First-principles data

| Crystal | Space group | Case | Functional | Remark | Result | observed |
|---|---|---|---|---|---|---|
| Ag2 O6 P1 V1 | C2/m | - | M06-SX | - | calculated smallest valence-to-conduction band gap at the same k-point 4.043 eV | - |
| Hf3 O8 Zr1 | I-42m | (001) biaxial strain, ε = -1% | PBEsol | - | calculated energy band gap 4.4 eV | - |
| Al1 Be2 Cu1 Te4 | I-42m | - | PBEsol | - | C13 44.97 GPa; C33 90.05 GPa; C44 41.45 GPa; isotropic Poisson ratio (VRH) 0.272; speed of sound (longitudinal, polycrystalline) 4.392 km s⁻¹; polycrystalline transverse sound velocity 2.459 km s⁻¹ | - |
| Ge2 S3 Te1 | C2 | - | HSE06 | - | calculated energy band gap 2.6 eV | - |
| Y3Al5O12 (yttrium aluminum garnet) | Ia-3d | at the lattice parameters of Y3Fe5O12 | HSE06 | - | calculated smallest valence-to-conduction band gap at the same k-point 6.113 eV | unstrained Y3Al5O12 (Ia-3d): band gap = 8.0 eV |
| MgPbZn2Te4 | Amm2 | - | LAK | doubtful | conduction-band effective mass 0.25 m₀ | - |
| Co2 Mg1 Sn1 | P4/mmm | - | PBEsol | - | average DOS within approximately ±0.2 eV of the Fermi level 0.556 states/eV per atom; mean Fermi velocity ⟨v_F⟩ 2.282 10⁵ m/s; VRH shear modulus G 75.44 GPa; Hill-averaged Young's modulus 192.6 GPa; C11 253.0 GPa; C12 59.11 GPa | - |
| La4AsPTe2 | Pmm2 | -1% biaxial strain in the (001) plane | EV93 | - | average DOS within approximately ±0.2 eV of the Fermi level 0.391 states/eV per atom | - |